Computed values

formula	space group	system	experimental value	method	volume [Å³ per atom]
AuGa2	Fm-3m	+2.4% uniaxial strain along [001]	unstrained AuGa2 (Fm-3m): volume 18.57 Å³/atom (diffraction)	WC	19.1
rock-salt ScAs	Fm-3m	-1% biaxial strain in the (001) plane	unstrained ScAs (Fm-3m): volume 20.39 Å³/atom (diffraction)	PET-OMAD-S (machine-learned potential)	19.5
NbP	I4₁md, tetragonal	-	-	PBEsol	15.5
ordered Mg₀.₅Zn₀.₅S₀.₅Se₀.₅	P3m1, trigonal	P = 1.5 GPa	-	MS2	22.2